Crystal & Space group & System & Functional & Remark & Result & experiment \\
\hline
ordered Mg$_{0.2}$Hg$_{0.8}$Te & R3m, no. 160 & (010) surface, 6.9 Å film & DFT-PBEsol & doubtful: the cell's symmetry or starting geometry may have kept it from a lower structure & electron affinity 4.0 eV & - \\
CaAu$_{10}$Ag$_{2}$ & P$\bar{1}$, no. 2 & Mg$_{\mathrm{Ag}}$, 1 in 4 & DFT-PBEsol & - & density of states within about 0.4 eV of the Fermi level 0.272 states/eV per atom & - \\
In$_{3}$Ga$_{4}$PAs$_{6}$ & P1, no. 1 & neutral Ga$_{\mathrm{In}}$ (next to 3 As and 1 P), 28-atom cell, from the pure elements & SevenNet-0 (machine-learned potential) & - & defect formation energy -0.3 eV & - \\
Mo5Ag & C2/m & neutral Mo vacancy (site 2 of 3), 36-atom cell, Ag-rich & hybrid DFT (HSE06) & doubtful: it includes the strain energy of another functional's geometry & defect formation energy 3.5 eV & - \\
zircon-type YVO$_{4}$ & - & - & MS-B86bl & - & calculated widest gap near the Fermi level 3.241 eV; calculated gap between filled and empty levels 3.241 eV & band gap 3.8 eV (zircon, single crystal, optical absorption and reflectance) \\
KNaLi2S2 & P4mm & neutral S vacancy (site 2 of 2), 24-atom cell, from the pure elements & hybrid DFT (HSE06) & doubtful: it includes the strain energy of another functional's geometry & defect formation energy 4.8 eV & - \\
Fe$_{3}$Al & P6$_{3}$/mmc, no. 194 & (10$\bar{1}$1) surface, 9.0 Å film & BLYP & - & density of states within about 0.2 eV of the Fermi level 0.904 states/eV per atom; spin polarisation near the Fermi level -47.59 %; largest spin moment on one atom 2.542 μB & - \\
Cs6AgAu3I2 & C2 & - & hybrid DFT (HSE06) & - & calculated band gap 2.3 eV & - \\
La2Fe2GeSi & P4mm & neutral Fe-on-Ge antisite, 24-atom cell, from the pure elements & DFT-PBEsol & - & defect formation energy 2.5 eV & - \\
Sc$_{3}$In$_{2}$Al$_{3}$N$_{8}$ & P3m1, no. 156 & neutral V$_{\mathrm{In}}$ (site 1 of 2), 48-atom cell & hybrid DFT (HSE06) & - & calculated widest gap near the Fermi level 1.097 eV; calculated gap between filled and empty levels 0.607 eV; net spin moment of the cell 3 μB; largest spin moment on one atom 0.601 μB & - \\
Hf$_{2}$Ta$_{3}$Si$_{4}$ & P2$_{1}$/c, no. 14 & (100) surface, 12.8 Å film & v2-sregTM & - & work function 4.7 eV & - \\
TaRh$_{7}$ & Fm$\bar{3}$m, no. 225 & neutral Ta$_{\mathrm{Rh}}$ (next to 12 Rh), 32-atom cell, Rh-rich & MS-PBEl & doubtful: it includes the strain energy of another functional's geometry & defect formation energy -0.1 eV & - \\
Ta$_{4}$N$_{5}$ & I4/m, no. 87 & - & DFT-PBEsol & - & volume 11 Å³ per atom & - \\
Sb$_{2}$TeSe$_{2}$ & C2/m, no. 12 & - & r2SCAN+D3(BJ) & - & density 6.045 g/cm³; mean distance to the nearest neighbour 2.845 Å; lattice constant a 20.12 Å; lattice constant b 4.111 Å; lattice constant c 7.100 Å; β of the conventional cell 98.14 ° & - \\
Ga$_{8}$TeSe$_{6}$S & P3m1, no. 156 & neutral V$_{\mathrm{Se}}$ (site 3 of 6), 48-atom cell & HISS & - & calculated widest gap near the Fermi level 0.770 eV; calculated gap between filled and empty levels 0.770 eV & - \\
Pd2TeSeO6 & Cm & - & rVV10 & doubtful & lattice constant c 6.467 Å & - \\
Rb$_{2}$ZnGe & Cmcm, no. 63 & neutral Rb$_{\mathrm{i}}$, 32-atom cell & hybrid DFT (HSE06) & - & calculated widest gap near the Fermi level 0.495 eV; largest spin moment on one atom 0.025 μB & - \\
Cd2Zn2S3Te & P3m1 & Se substituting for Te (next to 1 Cd and 3 Zn), 1 in 6 & DFT-PBEsol & - & substitution energy -0.7 eV & - \\
Mn$_{2}$CoNi$_{5}$ & P4/mmm, no. 123 & Fe$_{\mathrm{Mn}}$ (next to 12 Ni), 1 in 8 & DFT (r2SCAN) & - & density of states within about 0.4 eV of the Fermi level 0.620 states/eV per atom; spin polarisation near the Fermi level -45.19 %; net spin moment of the cell 49.55 μB; largest spin moment on one atom 3.659 μB & - \\
Pd$_{6}$InSn$_{7}$ & Cm, no. 8 & - & DFT (r2SCAN) & - & density of states within about 0.4 eV of the Fermi level 0.351 states/eV per atom; energy of mixing from Pd3In4 and Pd3Sn4 in the C2/m structure -9.812 meV/atom & - \\
CoAl$_{5}$ & I4/mcm, no. 140 & - & DFT-PBEsol & - & density of states within about 0.4 eV of the Fermi level 0.340 states/eV per atom & - \\
TiPdGe & P$\bar{6}$2m, no. 189 & Sb$_{\mathrm{Pd}}$, 1 in 9 & DFT-PBEsol & - & density of states within about 0.4 eV of the Fermi level 0.691 states/eV per atom & - \\
YLuCl$_{3}$F$_{3}$ & Fmm2, no. 42 & - & AM05 & doubtful: it includes the strain energy of another functional's geometry & energy of mixing from YLuF6 and YLuCl6 in the Fm-3m structure 8.689 meV/atom & - \\
HfIrIn & P$\bar{6}$2m, no. 189 & (10$\bar{1}$0) surface, 15.5 Å film & HSEsol & - & density of states within about 0.2 eV of the Fermi level 0.235 states/eV per atom & - \\